Q: What does PBE give for W3Mo (space group P2/m) (-1.6% biaxial strain in the (100) plane)?
A: The lattice constant a is 2.797 Å, the lattice constant b is 4.411 Å, the lattice constant c is 5.180 Å, the density is 17.07 g/cm³, the mean distance to the nearest neighbour is 2.708 Å and the shortest distance from W to its first shell of neighbours is 2.707 Å.

Task: estimate the r2SCAN result for Ni2Ge (space group P63/mmc) (at 4.5 GPa).
Answer: lattice constant a 3.955 Å, lattice constant c 4.989 Å, density 9.336 g/cm³, mean distance to the nearest neighbour 2.354 Å, shortest distance from Ni to its first shell of neighbours 2.284 Å and longest distance from Ni to its first shell of neighbours 2.602 Å
As measured, Ni2Ge (NiAs type, P63/mmc) at ambient pressure has a = 3.95, c = 5.04 Å.

Q: What does PBE give for AlBNP (space group P3m1) (at 5 GPa)?
A: The lattice constant a is 3.144 Å, the lattice constant c is 5.284 Å, the density is 3.039 g/cm³ and the mean distance to the nearest neighbour is 1.763 Å.

Q: What does PBEsol give for hcp Ag (space group P63/mmc) (+3% biaxial strain in the (0001) plane)?
A: The lattice constant a is 2.957 Å, the lattice constant c is 4.572 Å, the density is 10.35 g/cm³, the mean distance to the nearest neighbour is 2.853 Å, the shortest distance from Ag to its first shell of neighbours is 2.853 Å and the longest distance from Ag to its first shell of neighbours is 2.957 Å.
Experiment gives unstrained Ag (Fm-3m) a density of 10.5 g/cm³ (bulk). Experiment gives unstrained Ag (P63/mmc) a = 2.93, c = 4.79 Å (diffraction).

Q: What does PBE give for rhombohedral Pb4Sn3S5Se2 (space group R3m)?
A: The lattice constant a is 4.242 Å, the lattice constant c is 72.75 Å, the density is 6.604 g/cm³, the mean distance to the nearest neighbour is 2.979 Å, the shortest distance from S to its first shell of neighbours is 2.942 Å and the longest distance from S to its first shell of neighbours is 3.007 Å.

Q: What does PBE give for rhombohedral La2MnAlO6 (space group R-3)?
A: The lattice constant a is 5.520 Å, the lattice constant c is 13.33 Å, the density is 6.454 g/cm³ and the mean distance to the nearest neighbour is 2.036 Å.

Task: estimate the PBEsol result for tetragonal Mn3BN3 (space group P4/mmm).
Answer: lattice constant a 2.921 Å, lattice constant c 6.835 Å, density 6.197 g/cm³ and mean distance to the nearest neighbour 1.761 Å

Task: estimate the PBE result for tetragonal ordered Ta1.5Nb0.5S5 (space group P4mm) (at a pressure of 4 GPa).
Answer: lattice constant a 6.503 Å, lattice constant c 10.49 Å, density 3.580 g/cm³, mean distance to the nearest neighbour 2.286 Å, shortest distance from S to its first shell of neighbours 2.221 Å and longest distance from S to its first shell of neighbours 2.337 Å

Q: What does PBE+U give for rhombohedral Rb4MnNi3F12 (space group R-3m)?
A: The lattice constant a is 6.030 Å and the lattice constant c is 29.77 Å.

Q: What does PBE give for tetragonal Li6ZnO4 (space group P4_2/nmc)?
A: The lattice constant a is 6.569 Å, the lattice constant c is 4.680 Å, the density is 2.813 g/cm³, the mean distance to the nearest neighbour is 1.941 Å, the shortest distance from O to its first shell of neighbours is 1.911 Å and the longest distance from O to its first shell of neighbours is 2.120 Å.

Q: What does r2SCAN+D3(BJ) give for trigonal Hf3Zr2S5Te5 (space group P3m1)?
A: The lattice constant a is 3.790 Å, the lattice constant c is 31.84 Å, the density is 6.357 g/cm³, the mean distance to the nearest neighbour is 2.682 Å, the shortest distance from Te to its first shell of neighbours is 2.848 Å and the longest distance from Te to its first shell of neighbours is 2.907 Å.

Task: estimate the PBE+U result for GdAu6In6 (space group C2/m).
Answer: lattice constant a 11.20 Å, lattice constant b 9.976 Å, lattice constant c 5.901 Å and β of the conventional cell 121.3 °

Q: What does LDA give for tetragonal MgLu2O4 (space group I4/mmm) (at a pressure of 1.5 GPa)?
A: The lattice constant a is 3.656 Å, the lattice constant c is 11.27 Å, the density is 9.667 g/cm³, the mean distance to the nearest neighbour is 1.959 Å, the shortest distance from O to its first shell of neighbours is 1.828 Å and the longest distance from O to its first shell of neighbours is 2.061 Å.

Task: estimate the PBEsol result for cubic ordered W0.875Mo0.125 (space group Pm-3).
Answer: lattice constant a 5.027 Å, density 18.07 g/cm³ and mean distance to the nearest neighbour 2.588 Å

Q: What does PBEsol give for MnZnAl4Te8 (space group C2)?
A: The lattice constant a is 13.46 Å, the lattice constant b is 5.890 Å, the lattice constant c is 11.77 Å, the density is 4.938 g/cm³, the mean distance to the nearest neighbour is 2.641 Å and the β of the conventional cell is 115.9 °.

Q: What does r2SCAN give for BaPt5 (space group P6/mmm) (-1.5% biaxial strain in the (0001) plane)?
A: The lattice constant a is 5.499 Å, the lattice constant c is 4.367 Å, the density is 16.16 g/cm³, the mean distance to the nearest neighbour is 2.779 Å, the shortest distance from Pt to its first shell of neighbours is 2.700 Å and the longest distance from Pt to its first shell of neighbours is 2.750 Å.
Experiment gives unstrained BaPt5 (CaCu5 type, P6/mmm) a = 5.505, c = 4.342 Å (quenched high-temperature phase) and a density of 16.21 g/cm³ (X-ray density, X-ray powder diffraction).

Q: What does PBE+D3(BJ) give for SnPtS2Se2 (space group Pm) (+1.5% biaxial strain in the (001) plane)?
A: The lattice constant a is 6.511 Å, the lattice constant b is 3.765 Å, the lattice constant c is 10.49 Å, the density is 6.923 g/cm³, the mean distance to the nearest neighbour is 2.555 Å and the shortest distance from Pt to its first shell of neighbours is 2.449 Å.

Q: What does PBEsol give for HfZr3Ti2N6 (space group Cm) (+1% biaxial strain in the (001) plane)?
A: The lattice constant a is 10.50 Å, the lattice constant b is 3.175 Å, the lattice constant c is 8.870 Å, the density is 7.878 g/cm³, the mean distance to the nearest neighbour is 2.185 Å and the shortest distance from Ti to its first shell of neighbours is 2.102 Å.

Q: What does PBE+U give for Li2MnCu2O4 (space group Cmcm)?
A: The lattice constant a is 8.616 Å, the lattice constant b is 6.993 Å and the lattice constant c is 6.444 Å.

Task: estimate the PBE result for W2MoO9 (space group Cmmm) (+1% uniaxial strain along [100]).
Answer: lattice constant a 7.534 Å, lattice constant b 12.86 Å, lattice constant c 3.828 Å, density 5.441 g/cm³, mean distance to the nearest neighbour 1.918 Å and shortest distance from Mo to its first shell of neighbours 1.914 Å

Task: estimate the PBEsol result for rhombohedral PbBi2SnO6 (space group R32) (at a pressure of 5 GPa).
Answer: lattice constant a 6.059 Å, lattice constant c 14.75 Å, density 8.923 g/cm³, mean distance to the nearest neighbour 2.122 Å, shortest distance from Bi to its first shell of neighbours 2.221 Å and longest distance from Bi to its first shell of neighbours 2.415 Å

Q: What does r2SCAN give for B2 RhAl?
A: The lattice constant a is 2.978 Å, the density is 8.169 g/cm³ and the mean distance to the nearest neighbour is 2.579 Å.
Experimentally, it has a = 2.981 Å (B2) and a density of 8.1 g/cm³ (X-ray).

Q: What does PBE+D3(BJ) give for hexagonal ordered W0.75Mo0.25S2 (space group P-6m2) (+2.25% biaxial strain parallel to (0001))?
A: The lattice constant a is 3.223 Å, the lattice constant c is 24.05 Å, the density is 6.936 g/cm³, the mean distance to the nearest neighbour is 2.421 Å, the shortest distance from Mo to its first shell of neighbours is 2.416 Å and the longest distance from Mo to its first shell of neighbours is 2.416 Å.

Q: What does PBEsol give for TiNiSi4 (space group R-3m)?
A: The lattice constant a is 3.642 Å, the lattice constant c is 22.63 Å, the density is 4.195 g/cm³ and the mean distance to the nearest neighbour is 2.352 Å.

Task: estimate the PBE result for SbGa2P2As (space group Imm2) (-3% biaxial strain in the (100) plane).
Answer: lattice constant a 3.989 Å, lattice constant b 13.69 Å, lattice constant c 5.014 Å, density 4.830 g/cm³, mean distance to the nearest neighbour 2.419 Å and shortest distance from P to its first shell of neighbours 2.320 Å

Task: estimate the PBEsol result for MnFeCo3Ni3 (space group P4mm) (+2.25% biaxial strain in the (001) plane).
Answer: lattice constant a 3.562 Å, lattice constant c 6.786 Å, density 8.944 g/cm³, mean distance to the nearest neighbour 2.442 Å, shortest distance from Co to its first shell of neighbours 2.418 Å and longest distance from Co to its first shell of neighbours 2.518 Å

Q: What does PBEsol give for orthorhombic TaWMo4P6 (space group Pmm2) (-0.8% biaxial strain parallel to (010))?
A: The lattice constant a is 3.191 Å, the lattice constant b is 9.664 Å, the lattice constant c is 5.535 Å, the density is 9.091 g/cm³, the mean distance to the nearest neighbour is 2.438 Å and the shortest distance from P to its first shell of neighbours is 2.429 Å.

Task: estimate the PBE result for tetragonal In2AlP2Sb (space group I-4m2) (+0.75% biaxial strain parallel to (001)).
Answer: lattice constant a 4.287 Å, lattice constant c 17.89 Å, density 4.449 g/cm³, mean distance to the nearest neighbour 2.562 Å, shortest distance from Al to its first shell of neighbours 2.457 Å and longest distance from Al to its first shell of neighbours 2.457 Å

Task: estimate the PBE result for tetragonal Ba2HfTiO6 (space group P4/mmm) (at a pressure of 8 GPa).
Answer: lattice constant a 5.712 Å, lattice constant c 4.068 Å, density 7.470 g/cm³, mean distance to the nearest neighbour 2.163 Å and mean distance from the Hf site to its 6 nearest neighbours 2.062 Å

Q: What does PBE give for CuAlCr4S8 (space group F-43m) (+1% biaxial strain in the (111) plane)?
A: The lattice constant a is 10.00 Å, the density is 3.683 g/cm³, the mean distance to the nearest neighbour is 2.329 Å, the shortest distance from S to its first shell of neighbours is 2.294 Å, the longest distance from S to its first shell of neighbours is 2.467 Å and the strain normal to the (111) plane is -0.752 %.
Measurements on unstrained CuAlCr4S8 (F-43m) find a = 9.941 Å (300 K, synchrotron powder XRD).

Task: estimate the PBEsol result for trigonal TaSi2CGe2 (space group P3m1) (remark: doubtful: the cell's symmetry or starting geometry may have kept it from a lower structure).
Answer: lattice constant a 3.080 Å, lattice constant c 11.23 Å, density 7.096 g/cm³, mean distance to the nearest neighbour 2.187 Å, shortest distance from Ge to its first shell of neighbours 2.396 Å and longest distance from Ge to its first shell of neighbours 2.684 Å

Task: estimate the PBEsol result for tetragonal PbSnTi2O6 (space group P4/mmm).
Answer: lattice constant a 3.909 Å, lattice constant c 7.818 Å, density 7.193 g/cm³ and mean distance to the nearest neighbour 2.113 Å